DFT results

Crystal, Space group, Case, Functional, Remark, Result, experiment
CuMgNi2O4, I4/mcm, -, r²SCAN+U, -, shear elastic modulus 98 GPa; modulus of elasticity in tension 251 GPa, -
BaCr2Te4, P2/c, -, DFT (r2SCAN), -, enthalpy of formation -0.88 eV atom⁻¹, -
InRu2Sb5, C2/m, -, r²SCAN+rVV10, -, enthalpy of formation -0.02 eV atom⁻¹, -
O3Y2, R-3c, NSP calculation, DFT (r2SCAN), -, density 5.15 g/cm^3; cohesive energy Ec 7.17 eV atom⁻¹, "O3Y2 (cubic, Ia-3): cohesive energy = 7.27 eV per atom (atomization enthalpy at 298 K, thermochemical cycle); O3Y2 (cubic, Mn2O3 type, Ia-3): density = 5.01 g/cm³ (X-ray cell dimensions)"
BiLaTi, P4/nmm, -, DFT (r2SCAN), -, shear elastic modulus 35 GPa; modulus of elasticity in tension 89 GPa, -
BLa7, R-3m, -, DFT (r2SCAN), -, largest local moment 0.28 μ_B; μ_0M_s 0.00 T; unsigned degree of spin polarisation at EF 0.00 %, -
AlO3V, R3c, -, r²SCANh, -, "calculated smallest direct band-gap energy Eg,dir 2.13 eV; density 4.52 g/cm^3; energy relative to competing phases 43 meV atom⁻¹", -
In2MgSe4, I-4, "light: 520, lifetime: 1, gap: HSE06, bands: semilocal", "HSE06, with r²SCAN's spin-orbit correction", -, calculated absorber band gap in the cell 2.21 eV, -
As2S2Sr5, Pnma, -, DFT (r2SCAN), -, magnetization M 0.00 μ_B/atom, -
Cu3O4Zn, P-4m2, -, DFT (r2SCAN), -, largest local moment 0.61 μ_B; μ_0M_s 0.00 T; E(lowest non-FM order) − E(FM) -41 meV per magnetic atom, -
ClRhS, R-3m, -, DFT (r2SCAN), -, volume 19.7 Å³ per atom, -
B27Li4Mo4Nb4W, P31m, -, DFT (r2SCAN), -, enthalpy of formation -0.56 eV atom⁻¹, -
La3Ti2N6, I4/mmm, -, DFT (r2SCAN), -, density 6.19 g/cm^3; energy relative to competing phases -62 meV atom⁻¹; cohesive energy Ec 6.17 eV atom⁻¹; N(EF) 0.24 per eV per atom, -
Bi2O3, Fdd2, -, DFT (r2SCAN), -, volume 24.4 Å³ per atom, Bi2O3 (P-421c): volume = 16.91 Å³/atom (diffraction)
Sr3Al2As4, C2/c, -, diffusion Monte Carlo on cohesion (with LDA's fixed nodes), -, diffusion Monte Carlo cohesive energy 3.76 eV atom⁻¹, -
N5Ti4, I4/m, -, DFT (r2SCAN), -, shear elastic modulus 168 GPa; modulus of elasticity in tension 408 GPa, -
NiSi2V, Pnma, -, DFT (r2SCAN), -, volume 12.1 Å³ per atom, -
PtVSbS6, P-1, -, HSE06+D3, -, calculated bandgap energy 1.41 eV, -
InSi6, R3, -, DFT (r2SCAN), -, enthalpy of formation 0.17 eV atom⁻¹, -
BeC2CaO6, P-42_1m, -, G0W0 with the Bethe-Salpeter equation (from r²SCAN), "estimated for the indirect exciton, with the direct one at 6.33 eV", calculated optical energy gap from BSE on top of G0W0 6.19 eV, -
CoNi2P2S2Zn2, P3m1, -, r²SCAN+rVV10, the magnetic order is undecided, largest local moment 0.60 μ_B; μ_0M_s 0.00 T; unsigned degree of spin polarisation at EF 0.00 %; E(lowest non-FM order) − E(FM) -3 meV per magnetic atom, -
Al2O6W, P-31m, -, r²SCAN+U, -, "calculated smallest direct band-gap energy Eg,dir 3.42 eV", -
Fe3MnV4, Im-3m, (110) surface plane, DFT (r2SCAN), -, surface energy σ 2.36 J m-2, -
Li6O2(O2), P2/m, -, DFT (r2SCAN), -, magnetization M 0.00 μ_B/atom, -
cotunnite-type O2Zr, Pnma, -, DFT (r2SCAN), -, enthalpy of formation -3.65 eV atom⁻¹, "O2Zr (phase not stated): formation enthalpy = -1100.6 kJ/mol, or -3.8023 eV/atom (298 K)"
Mo5As4, I4/m, -, DFT (r2SCAN), -, magnetization M 0.00 μ_B/atom, -
B6Cr3Ni, Amm2, -, DFT (r2SCAN), -, enthalpy of formation -0.33 eV atom⁻¹, -
Bi2ClO4Pr, P4/mmm, -, hybrid DFT (HSE06), 4f levels left out, "calculated smallest direct band-gap energy Eg,dir 2.64 eV", -
B6Be3C2, R-3c, -, DFT (r2SCAN), -, enthalpy of formation 0.32 eV atom⁻¹, -
Co3Se4, C2/c, (111) surface plane, DFT (r2SCAN), -, vacuum work function 5.26 eV, -
Be2CN2O, P-4m2, -, r²SCAN+rVV10, -, volume 8.3 Å³ per atom, -
Mn3SbTi2, P-3m1, "double counting: fixed, bands: pbesol, kelvin: 600", PBEsol+DMFT at 600 K with a fixed double counting, -, "magnetic-ion character at the poorer band edge in DMFT, set to 0 if gapless or if a wide band determines the gap 0.00 %", -